DFT results

Task: estimate the GGA-PBEsol result for Co (Im-3m).
Answer: mass density 9.256 g/cm^3, mean NN distance 2.395 Å, unit-cell edge length a 2.765 Å and average nearest-neighbor distance at the 8-coordinate Co site 2.395 Å
Experimentally, it has a = 2.827 Å (bcc). Experimentally, Co (hexagonal, P63/mmc) has a density of 8.9 g/cm³ (298 K).

Q: What does GGA-PBEsol give for GaScO3 (#194)?
A: The mass density is 4.914 g/cm^3, the mean NN distance is 1.968 Å, the unit-cell edge length a is 3.289 Å, the c is 11.73 Å and the average nearest-neighbor distance at the 6-coordinate Sc site is 2.137 Å.

Q: What does GGA-PBEsol give for AgNaI2O6 (#7)?
A: The mass density is 4.833 g/cm^3, the mean NN distance is 1.915 Å, the unit-cell edge length a is 5.395 Å, the unit-cell parameter b is 10.15 Å, the c is 7.893 Å and the ∠(a, c) of the conventional cell is 130.1 °.

Q: What does r2SCAN+D3(BJ) give for NbWS4 (#187)?
A: The mass density is 6.008 g/cm^3, the mean NN distance is 2.436 Å, the unit-cell edge length a is 3.248 Å, the c is 12.25 Å and the average nearest-neighbor distance at the 6-coordinate Nb site is 2.452 Å.

Task: estimate the r²SCAN result for MgZnSSe (P4/mmm).
Answer: mass density 4.562 g/cm^3, mean NN distance 2.615 Å, unit-cell edge length a 3.698 Å, c 5.342 Å and average nearest-neighbor distance at the 6-coordinate Mg site 2.634 Å

Q: What does GGA-PBE give for CaZrO2Se (Amm2)?
A: The mass density is 4.286 g/cm^3, the mean NN distance is 2.371 Å, the unit-cell edge length a is 5.513 Å, the unit-cell parameter b is 5.835 Å, the c is 5.835 Å and the average nearest-neighbor distance at the 2-coordinate Zr site is 2.062 Å.

Q: What does PBE+D3(BJ) give for bcc elemental antimony?
A: The mass density is 7.847 g/cm^3, the mean NN distance is 3.223 Å, the unit-cell edge length a is 3.721 Å and the minimum Sb–neighbor distance d_min is 3.223 Å.
As measured, Sb (grey, R-3m) has a density of 6.68 g/cm³ (293 K).

Q: What does GGA-PBEsol give for Co6TiCdC2 (#123)?
A: The mass density is 8.499 g/cm^3, the mean NN distance is 2.018 Å, the unit-cell edge length a is 3.737 Å, the c is 7.527 Å and the average nearest-neighbor distance at the 12-coordinate Cd site is 2.716 Å.

Q: What does GGA-PBEsol give for K2SbNbO6 (Pmm2)?
A: The mass density is 5.111 g/cm^3, the mean NN distance is 2.126 Å, the unit-cell edge length a is 3.979 Å, the unit-cell parameter b is 7.929 Å, the c is 4.004 Å and the average nearest-neighbor distance at the 6-coordinate Sb site is 1.992 Å.

Task: estimate the GGA-PBE result for Al4Zn (#166).
Answer: mass density 3.541 g/cm^3, mean NN distance 2.822 Å, unit-cell edge length a 2.846 Å, c 34.75 Å and average nearest-neighbor distance at the 12-coordinate Zn site 2.826 Å

Task: estimate the r²SCAN result for LaGe (Pnma).
Answer: mass density 6.518 g/cm^3, mean NN distance 2.932 Å, unit-cell edge length a 8.522 Å, unit-cell parameter b 4.131 Å, c 6.123 Å and average nearest-neighbor distance at the 2-coordinate Ge site 2.693 Å
Measurements on it find a = 8.467, b = 4.13, c = 6.11 Å (polycrystal, powder X-ray diffraction, on the paper's own axes).

Task: estimate the DFT-LDA result for AlIr (#166).
Answer: mass density 13.30 g/cm^3, mean NN distance 2.578 Å, unit-cell edge length a 2.807 Å, c 12.03 Å and average nearest-neighbor distance at the 12-coordinate Al site 2.692 Å
In experiments on AlIr (Pm-3m), the density is 13.709 g/cm³ (X-ray).

Task: estimate the GGA-PBE result for Hf2BaSrO6 (#123).
Answer: mass density 7.787 g/cm^3, mean NN distance 2.247 Å, unit-cell edge length a 4.166 Å, c 8.331 Å and average nearest-neighbor distance at the 6-coordinate Hf site 2.083 Å

Task: estimate the GGA-PBEsol result for ordered Hf0.5Zr0.5S2 (#119).
Answer: mass density 4.828 g/cm^3, mean NN distance 2.510 Å, unit-cell edge length a 5.024 Å and average nearest-neighbor distance at the 3-coordinate S site 2.518 Å

Q: What does GGA-PBEsol give for B2 YRh (Pm-3m) (-1.5% uniaxial strain along [001])?
A: The mass density is 8.255 g/cm^3, the mean NN distance is 2.927 Å, the shortest Y nearest-neighbour distance is 2.927 Å, the first-shell Y bond distance (max.) is 2.927 Å and the mean strain normal to the load axis is 0.648 %.

Q: What does rev-vdW-DF2 give for NbTaHfSe6 (#156)?
A: The mass density is 7.554 g/cm^3, the mean NN distance is 2.629 Å, the unit-cell edge length a is 3.557 Å, the c is 18.58 Å and the average nearest-neighbor distance at the 6-coordinate Ta site is 2.620 Å.